{"compound": "ordered Mg0.5Cd0.5S", "space_group": "P-4m2", "method": "DFT (r2SCAN)", "cadmium 4d occupation number per atom": 10, "VBM-referenced center of mass of the occupied Cd 4d partial DOS [eV]": -7.18, "sulfur 3p occupation number per atom": 5.4, "VBM-referenced center of mass of the occupied S 3p partial DOS [eV]": -1.65}
{"compound": "Ti4N3", "space_group": "R-3m", "method": "DFT (r2SCAN)", "absorptive part of the interband relative permittivity at 3 eV": 8.7, "absorptive part of the interband relative permittivity at 5 eV": 7.7}
{"compound": "YSc2Se", "space_group": "Cmcm", "method": "DFT (r2SCAN)", "density of states at the Fermi level [per eV per atom]": 0.64}
{"compound": "Ti8C3ON4", "space_group": "R-3m", "method": "DFT (r2SCAN)", "average partial charge on titanium by Bader partitioning [e]": 1.81, "average partial charge on carbon by Bader partitioning [e]": -1.95, "average partial charge on oxygen by Bader partitioning [e]": -1.44, "average partial charge on nitrogen by Bader partitioning [e]": -1.81}
{"compound": "HfMnAl2", "space_group": "Cmcm", "method": "DFT (r2SCAN)", "unscreened Drude plasma energy [eV]": 3.24, "unscreened plasma energy (minimum over polarisation directions) [eV]": 2.79, "lowest plasmon energy ħω_pl [eV]": 16.75, "solar absorptance of an opaque sample [%]": 45, "daylight transmission at 10 nm thickness [%]": 21, "spectral extent of optical hyperbolicity [eV]": 0.00}
{"compound": "AuCu3-type LuPt3", "method": "DFT (r2SCAN)", "Lu 5d partial density of states at the Fermi level per eV per Lu atom": 0.23, "Lu 4f partial density of states at the Fermi level per eV per Lu atom": 0.003, "Pt 5d partial density of states at the Fermi level per eV per Pt atom": 0.79}
{"compound": "TiMn3", "space_group": "C2/m", "method": "DFT (r2SCAN)", "worst-axis resistivity scaling figure of merit ρ_0 × λ [×10⁻¹⁶ Ω m²]": 58.2}
{"compound": "C6H2Ag2N2O4", "space_group": "P43", "method": "r2SCAN+rVV10", "B [GPa]": 33.8}
{"compound": "Ti3FeRh4", "space_group": "C2/m", "method": "DFT (r2SCAN)", "shortest Ti–Rh bond length [Å]": 2.55, "shortest Fe–Rh bond length [Å]": 2.59}
{"compound": "Sr2GaSn2", "space_group": "C2/m", "system": "119Sn Mössbauer spectrum", "method": "DFT (r2SCAN)", "mean IS (vs. CaSnO3 or SnO2) [mm/s]": 2.07}
{"compound": "A15 Mo3Ga", "space_group": "Pm-3n", "method": "DFT (r2SCAN)", "atomic volume [Å³ per atom]": 15.1, "experiment": "volume 15.11 Å³/atom (300 K, diffraction)"}
{"compound": "Sc2IrSi2", "space_group": "P4/mbm", "method": "DFT (r2SCAN)", "ΔH_f [eV per atom]": -1.08}
{"compound": "ordered Mg0.875Zn0.125", "space_group": "I4/mmm", "method": "DFT (r2SCAN)", "EFG tensor eigenvalue V_zz for Zn [×10²¹ V/m²]": 0.90, "asymmetry parameter η of the Zn EFG tensor": 0.00, "Zn quadrupolar coupling magnitude [MHz]": 2.67, "highest nuclear quadrupole resonance frequency of zinc [MHz]": 0.800}
{"compound": "BaMgPdAg", "space_group": "R3m", "method": "DFT (r2SCAN)", "Ba 5d partial density of states at the Fermi level per eV per Ba atom": 0.51, "Pd 4d partial density of states at the Fermi level per eV per Pd atom": 0.11, "Ag 4d partial density of states at the Fermi level per eV per Ag atom": 0.025}
{"compound": "kesterite-type Ag2ZnGeS4", "method": "DFT (r2SCAN)", "energy separation ΔE to the next valence band [eV]": 0.16}
{"compound": "Ba2AgSb3", "space_group": "Fmmm", "system": "121Sb Mössbauer spectrum", "method": "r2SCAN+rVV10", "⟨δ⟩ relative to InSb [mm/s]": -0.53}
{"compound": "La4RhIn12", "space_group": "Im-3m", "method": "DFT (r2SCAN)", "shortest Rh–In bond length [Å]": 2.69, "first-neighbor distance r(In–In) [Å]": 3.18, "shortest La–In bond length [Å]": 3.38}
{"compound": "VCrInC", "space_group": "P-3m1", "method": "DFT (r2SCAN)", "EFG tensor eigenvalue V_zz for V [×10²¹ V/m²]": 0.12, "asymmetry parameter η of the V EFG tensor": 0.00, "V quadrupolar coupling magnitude [MHz]": 0.148, "highest nuclear quadrupole resonance frequency of vanadium [MHz]": 0.032, "EFG tensor eigenvalue V_zz for Cr [×10²¹ V/m²]": 1.64, "asymmetry parameter η of the Cr EFG tensor": 0.00}
{"compound": "Zr4AlGe7", "space_group": "I-4m2", "method": "DFT (r2SCAN)", "mean imaginary dielectric constant ε₂ due to interband transitions at wavelengths of 800 to 2500 nm": 34}
{"compound": "YAu2(SO4)4", "space_group": "C2/m", "method": "DFT (r2SCAN)", "CBM effective mass [m₀]": 6.00}
{"compound": "Ta8CN7", "space_group": "Fm-3m", "method": "DFT (r2SCAN)", "ε_1 at 633 nm": -26, "Im(ε) at 633 nm": 9.7}
{"compound": "sodium yttrium borohydride", "space_group": "Cmcm", "method": "r2SCAN + spin-orbit coupling", "E_g (r2SCAN+SOC) [eV]": 6.25}
{"compound": "Na3Sr2EuBiSb2", "space_group": "Amm2", "method": "r2SCAN+rVV10", "mean Bader basin volume V_Bader of Na [Å³]": 10.3, "mean Bader basin volume V_Bader of Sr [Å³]": 23.0, "mean Bader basin volume V_Bader of Eu [Å³]": 25.7, "mean Bader basin volume V_Bader of Bi [Å³]": 64.8, "mean Bader basin volume V_Bader of Sb [Å³]": 57.8}
{"compound": "Sr2Ni2Ga3", "space_group": "C2/m", "method": "DFT (r2SCAN)", "average partial charge on strontium by Bader partitioning [e]": 1.26, "average partial charge on nickel by Bader partitioning [e]": -0.70, "average partial charge on gallium by Bader partitioning [e]": -0.38}